Calculated properties

Experimentally, Al2Cu (I4/mcm) at ambient pressure has a volume of 14.96 Å³/atom (diffraction). DFT (LDA) predicts that C16 Al<sub>2</sub>Cu (under an applied pressure of 6 GPa) has an average volume per atom of 13.3 Å³/atom. In the lab, unstrained Si (Fd-3m) shows a volume of 20.02 Å³/atom (diffraction). DFT-PBEsol predicts that hexagonal diamond Si ((10-10) biaxial strain, ε = -3%) has an average volume per atom of 19.2 Å³/atom. Experiment gives Ir (Fm-3m) at ambient pressure a volume of 14.15 Å³/atom (diffraction). PET-OMAD-S (machine-learned potential) gives fcc Ir (space group Fm-3m) (at 12 GPa) an average volume per atom of 13.6 Å³/atom. When PSc (Fm-3m) is measured, the volume is 18.74 Å³/atom (diffraction). DFT-PBE gives B1 PSc an average volume per atom of 18.7 Å³/atom. When Ca3GeN (Pm-3m) is measured, the volume is 21.53 Å³/atom (diffraction). DFT-PBEsol gives antiperovskite Ca<sub>3</sub>GeN an average volume per atom of 21.6 Å³/atom. Experimentally, V (Im-3m) has a volume of 13.88 Å³/atom (diffraction). DFT-r2SCAN predicts that V (space group Im-3m) has an average volume per atom of 13.3 Å³/atom. In experiments on AlLi2Rh (F-43m), the volume is 13.57 Å³/atom (diffraction). rSCAN gives AlLi<sub>2</sub>Rh (space group F-43m) an average volume per atom of 13.3 Å³/atom. In experiments on unstrained CoSi2 (Fm-3m), the volume is 12.87 Å³/atom (diffraction). DFT-r2SCAN predicts that CaF2-type CoSi<sub>2</sub> (+1% strain applied along the [110] axis) has an average volume per atom of 12.6 Å³/atom. Experimentally, CTa (Fm-3m) has a volume of 11.04 Å³/atom (diffraction). rev-vdW-DF2 predicts that rock-salt CTa has an average volume per atom of 11.1 Å³/atom. Experiment gives Mg2Sb2Sr (P-3m1) a volume of 29.96 Å³/atom (diffraction). rev-vdW-DF2 predicts that Mg<sub>2</sub>Sb<sub>2</sub>Sr (space group P-3m1) has an average volume per atom of 31.0 Å³/atom. Experimentally, CsH (Fm-3m) has a volume of 32.40 Å³/atom (diffraction). revPBE+D3(BJ) predicts that rock-salt CsH (space group Fm-3m) has an average volume per atom of 33.5 Å³/atom. As measured, MgPd (Pm-3m) has a volume of 15.19 Å³/atom (diffraction). DFT-PBEsol predicts that CsCl-type MgPd (space group Pm-3m) has an average volume per atom of 15.5 Å³/atom.